First-principles data

| Formula | Symmetry | Case | Theory | Result | experiment |
|---|---|---|---|---|---|
| Li2Cr2O7 | C2/c | - | DFT (r2SCAN) | bulk modulus 36 GPa | - |
| Ir8Zn4GaSi3 | P4/mmm | - | DFT (r2SCAN) | bulk modulus 248 GPa | - |
| rhombohedral BaTh(BO3)2 | No. 148 | - | DFT (PBEsol) | bulk modulus 86 GPa | - |
| trigonal BaZnS2 | No. 152 | - | hybrid DFT (HSE06) | computed band gap 3.86 eV | - |
| tetragonal SrCu2Si2 | No. 139 | - | DFT (r2SCAN) | volume 17.2 Å³ per atom | volume 17.64 Å³/atom (diffraction) |
| rhombohedral SrCa3Zr16C12N8 | No. 166 | - | DFT (r2SCAN) | shear modulus 151 GPa; Young's modulus 362 GPa | - |
| TlBa4InTa2O12 | P4/m | (100) surface | DFT (r2SCAN) | surface energy 1.22 J/m² | - |
| monoclinic BaSc4Te6 | No. 10 | - | DFT (r2SCAN) | volume 32.0 Å³ per atom | - |
| Y7TiGeW7O32 | P1 | - | r²SCAN+U | shear modulus 68 GPa; Young's modulus 175 GPa | - |
| hexagonal Al | No. 194 | face: (1 0 5) | DFT (r2SCAN) | mean surface energy of the equilibrium shape 0.98 J/m²; share of the equilibrium shape on its main form of face 37 %; flatness of the equilibrium shape 1.01; elongation of the equilibrium shape 1; sphericity of the equilibrium shape 0.93; formation energy of a 5 nm particle 0.131 eV per atom | Al (Fm-3m): mean surface energy 1.08 J/m² (at the melting point) |
| tetragonal Y3N5 | No. 123 | - | DFT (r2SCAN) | shear modulus 32 GPa; Young's modulus 86 GPa | - |
| Be11PtSe12 | Fdd2 | (110) surface | DFT (r2SCAN) | surface energy 0.05 J/m² | - |
| trigonal CaBe2As2 | No. 164 | - | hybrid DFT (HSE06) | computed least direct gap 2.10 eV; computed band gap with spin-orbit coupling 1.14 eV | - |
| cubic ordered ZnSe0.75S0.25 | No. 215 | - | hybrid DFT (HSE06) | energy of formation -0.89 eV per atom | - |
| tetragonal AgCuMgSiS4 | No. 82 | - | hybrid DFT (HSE06) | computed band gap 3.03 eV | - |
| orthorhombic BaCdO2 | No. 62 | - | DFT (r2SCAN) | density 6.91 g/cm³; energy above competing phases -22 meV/atom; cohesive energy 4.25 eV/atom | - |